We ran HSE06 on Cs3AsCl6 (Fm-3m) and found that its theoretical E_g (direct) is 4.27 eV. When Ho2CuGe4O12 (P-1) is calculated with r2SCAN, the formation energy per atom is -2.3 eV per atom. We ran r2SCAN+rVV10 on TiCuSiAs (P4/nmm) and found that its density ρ is 6.17 g/cm³, its energy relative to the most stable decomposition products is 37 meV atom⁻¹, its atomization energy per atom is 4.76 eV per atom and its total density of states (TDOS) at E_F is 0.24 per eV per atom. We ran r2SCAN0 on hexagonal lanthanum(III) chloride and found that its net magnetic moment μ is 0.0 μB/atom. When Ca2BrCl3 (Pmn21) is calculated with r2SCAN+rVV10, the net magnetic moment μ is 0.0 μB/atom. We ran LDA on LaCuP (P-6m2) and found that its theoretical energy gap is 0.0 eV. When YMn6Sn5Ge (P-6m2) is calculated with r2SCAN, the net magnetic moment μ is 0.0 μB/atom. We ran HSE06 on AgHgSBr (Pmc21) and found that its theoretical energy gap is 2.6 eV. We ran PBE on ScSnSe2Cl (Pnma) (without spin polarization) and found that its volume per atom is 29 A^3/atom. When TlAuI2 (Pnnm) is calculated with HSE06, the volume per atom is 46 A^3/atom. We ran HSE06 on Bi2NbO5Cl (P4mm) and found that its theoretical energy gap is 2.9 eV. We ran r2SCAN on Mn4Pt5Ga2 (P4mm) and found that its density ρ is 12.96 g/cm³, its energy relative to the most stable decomposition products is 80 meV atom⁻¹, its atomization energy per atom is 4.92 eV per atom and its total density of states (TDOS) at E_F is 0.23 per eV per atom. Measurements on Li3Bi (Fm-3m) find a formation enthalpy of -232.3 kJ/mol. We ran r2SCAN on Li3Bi (lithium bismuthide) (R-3m) and found that its formation energy per atom is -0.6 eV per atom. When Cs2AuCl4 (Cmmm) is calculated with HSE06, the volume per atom is 37 A^3/atom. We ran BEEF-vdW on Ti2SnB (R-3m) and found that its formation energy per atom is -0.5 eV per atom. We ran PBE on LiScPtSn (F-43m) and found that its net magnetic moment μ is 0.0 μB/atom. We ran r2SCAN on Ba2SrWO6 (P21) and found that its net magnetic moment μ is 0.0 μB/atom. We ran r2SCAN on BaRhPdAs2 (I4/mmm) and found that its volume per atom is 22 A^3/atom. We ran r2SCAN on NaAg3Bi2O6 (P-6c2) and found that its high-frequency dielectric constant ε_∞ (r2SCAN) is 6.00. We ran r2SCAN on NaLi3TeO5 (P-1) and found that its density ρ is 4.20 g/cm³, its energy relative to the most stable decomposition products is 8 meV atom⁻¹ and its atomization energy per atom is 4.08 eV per atom. When MgP2O6 (magnesium metaphosphate) (C222) is calculated with HSE06, the theoretical energy gap is 7.0 eV. When Na3VO4 (phase not stated) is measured, the formation enthalpy is -420 kcal/mol (298 K). We ran PBE on Na3VO4 (trisodium vanadate) (P-43n) and found that its formation energy per atom is -2.1 eV per atom. Measurements on CuI (F-43m) find a volume of 27.74 Å³/atom (diffraction). We ran vdW-DF-cx on CuI (P4/nmm) and found that its volume per atom is 26 A^3/atom. We ran PBE on Ba3Bi2O6 (R-3) and found that its net magnetic moment μ is 0.0 μB/atom.